DFT results

| compound | space group | system | theory | volume per atom [Å^3/atom] | lab value |
|---|---|---|---|---|---|
| BiBr3 | P6322, No. 182 | biaxial ε_∥ = -1.5%, (0001) plane | r²SCAN+D3(BJ) | 33.1 | unstrained BiBr3 (C2/m): volume 36.37 Å³/atom (diffraction) |
| Sb | Pm-3m, No. 221 | - | PBE+D3(BJ) | 28.8 | volume 31.55 Å³/atom (diffraction) |
| Cu5CoSn2 | Pmm2 | - | r²SCAN | 13.6 | - |
| LaRu3Si2 | P6/mmm, No. 191 | biaxial ε_∥ = +2.4%, (0001) plane | GGA-PBEsol | 16.5 | unstrained LaRu3Si2 (P63/m): volume 16.55 Å³/atom (diffraction) |
| rock-salt CeO | - | biaxial ε_∥ = -0.5%, (111) plane | SevenNet-0 (machine-learned potential) | 15.4 | - |
| zinc-blende InSb | - | biaxial ε_∥ = +3%, (001) plane | r²SCAN | 36.2 | unstrained InSb (F-43m): volume 34.12 Å³/atom (diffraction) |
| Y2GaIn2As | Amm2, No. 38 | - | CHGNet 0.3.0 (machine-learned potential) | 24.1 | - |
| fcc Ni | - | - | GGA-PBE | 10.9 | volume 10.94 Å³/atom (293 K, diffraction) |
| HfZrN2 | P4/mmm, No. 123 | - | PET-OMat-S (machine-learned potential) | 11.9 | - |
| Cs2S3 | Cmc21, No. 36 | - | GGA-PBEsol | 33.1 | volume 34.21 Å³/atom (diffraction) |
| TiRuAl2 | Fm-3m, No. 225 | 4.5 GPa | CHGNet 0.3.0 (machine-learned potential) | 14.1 | - |
| bct Sn | I4/mmm | -3.6% uniaxial strain along [100] | r²SCAN | 26.9 | unstrained Sn (I4/mmm): volume 29.51 Å³/atom (diffraction) |
| CaOsO3 | I4/mcm, No. 140 | - | MACE-MPA-0 (machine-learned potential) | 12.0 | - |
| Pt2NiCu9 | P4/mmm, No. 123 | - | PW91 | 12.4 | - |
| Sc2YBN4 | P3m1, No. 156 | 8 GPa | SevenNet-l3i5 (machine-learned potential) | 13.0 | - |
| Al3P2As | P3m1, No. 156 | biaxial ε_∥ = +2.25%, (10-10) plane | PET-MAD-S 1.6 (machine-learned potential) | 22.0 | - |